rock-salt hafnium(IV) carbide in Fm-3m, (1 0 0) surface plane / RPBE / non-dissociative H2O adsorption energy with the RPBE functional -0.37 eV
orthorhombic Sc-Zr-Co compound ScZr2Co in Pnma / DFT (r2SCAN) / average volume per atom 20 A^3/atom
tetragonal Ti-Ta-Re compound TiTa6Re5 in P4/mmm / r²SCAN+rVV10 / average volume per atom 16 A^3/atom
orthorhombic calcium niobium oxide (CaNb2O4) in Pbcm / r²SCAN+rVV10 / shear modulus 90 GPa / E 230 GPa
orthorhombic AlZnON in Pca21 / hybrid DFT (HSE06) / theoretical band-gap energy 3.7 eV
CsHgScTe3 in Cmcm / G0W0 from r²SCAN / theoretical E_g (G0W0) 1.90 eV
monoclinic SbAs3Te6 in Cm / DFT (PBEsol) / magnetic moment per atom 0.0 μ_B/atom
YAG (yttrium aluminium garnet) / hybrid DFT (HSE06) / average volume per atom 11 A^3/atom [expt.: volume 10.80 Å³/atom (293 K, diffraction)]
triclinic barium lead oxide (Ba2PbO3) in P-1, (1 0 0) surface plane / DFT (r2SCAN) / valence band maximum below the vacuum level 4.5 eV
hexagonal Mg-Ni-Rh compound Mg4NiRh in P6222, (10-12) surface plane, no spin / r²SCAN+rVV10 / workfunction 3.9 eV
Te2Br2Cl2 in P1 / r²SCAN+rVV10 / ρ 4.30 g/cc / energy relative to competing phases 42 meV/atom / atomization energy per atom 2.23 eV per atom
monoclinic U-Pt-Al compound U2Pt3Al in C2/m, (3 1 0) surface plane / DFT (r2SCAN) / surface energy per unit area 1.2 J/m²
orthorhombic InAsO3 in Pnma / HSE06+D3 / theoretical band-gap energy 3.4 eV
monoclinic ScTeO3F in P21/m / DFT (r2SCAN) / magnetic moment per atom 0.0 μ_B/atom
monoclinic zirconium niobium carbide (Zr4NbC5) in C2/m / DFT (r2SCAN) / ρ 6.80 g/cc / energy relative to competing phases 1 meV/atom / atomization energy per atom 7.67 eV per atom / total density of states (TDOS) at E_F 0.20 per eV per atom
orthorhombic Ni-Pt compound Ni5Pt in Cmmm / r²SCAN with the RPA's correction / mean energy of a vacancy set including the random-phase approximation correction 1.24 eV
cubic magnesium niobium oxide (Mg4Nb6O19) in I23 / hybrid DFT (HSE06) / theoretical band-gap energy 3.8 eV
cubic ordered In0.25Al0.75P in P-43m, palladium atom occupying an indium lattice site (Pd_In) / r²SCAN, against HSE06's band edges / position of the defect's donor level below E_CBM 1.91 eV / acceptor level above the VBM 1.21 eV / min(E_T − E_V, E_C − E_T) for the deepest defect level 1.20 eV
MnHf14ZrO32 in P1 / DFT (r2SCAN) / ρ 9.54 g/cc / energy relative to competing phases 24 meV/atom / atomization energy per atom 7.60 eV per atom
orthorhombic manganese boride (Mn2B3) in Cmcm, no spin / DFT (r2SCAN) / formation energy per atom -0.1 eV per atom
rock-salt strontium monoxide / r²SCAN+rVV10 / ρ 5.06 g/cc / atomization energy per atom 5.42 eV per atom [expt.: density 4.99 g/cm³ (rock salt, 300 K, X-ray density), cohesive energy 5.2 eV per atom (atomization enthalpy at 298 K, from measured heats, thermochemical cycle)]
Y2ZnGa3 in P3m1 / DFT (r2SCAN) / formation energy per atom -0.7 eV per atom
hexagonal samarium silver silicide (SmAgSi) in P-62m, (11-21) surface plane / DFT (r2SCAN) / hydrogen adsorption energy calculated with the r²SCAN functional -0.54 eV / *OOH adsorption energy ΔE from r2SCAN 1.193 eV / r2SCAN adsorption energy of H relative to that of OOH -1.73 eV
orthorhombic potassium copper tin telluride (K2Cu2SnTe4) in Ibam / hybrid DFT (HSE06) / theoretical band-gap energy 1.0 eV
orthorhombic W7Rh16TeO48 in Fmmm / DFT (r2SCAN) / magnetic moment per atom 0.0 μ_B/atom
orthorhombic-I zirconium(IV) oxide in Pbca / DFT (r2SCAN) / ρ 6.04 g/cc / energy relative to competing phases 13 meV/atom / atomization energy per atom 7.52 eV per atom [expt.: ZrO2 (monoclinic, P21/c): cohesive energy 7.562 eV per atom (0 K); ZrO2 (phase not stated): density 5.75 g/cm³ (ceramic, listed as bulk density)]
monoclinic tin sulfide (Sn5S7) in C2/m, (2 0 1) surface plane / r²SCAN+rVV10 / surface energy per unit area 0.3 J/m²
monoclinic cobalt iridium telluride (CoIr2Te6) in C2/m, (0 0 1) surface plane, no spin / DFT (r2SCAN) / surface energy per unit area 0.2 J/m²
ScAgIn in P-62m, (30-31) surface / DFT (r2SCAN) / surface energy per unit area 1.2 J/m²
monoclinic calcium cobalt niobium oxide (Ca2CoNbO6) in P21/c / r²SCAN+U / ρ 4.94 g/cc / energy relative to competing phases 20 meV/atom
tetragonal Ba3P2 (tribarium diphosphide) in I-42d / r²SCAN+rVV10 / shear modulus 19 GPa / E 46 GPa
BiCoO(AsO4) in P-1 / r²SCAN+U / lowest energy change on exchanging the positions of two dissimilar atoms 1.40 eV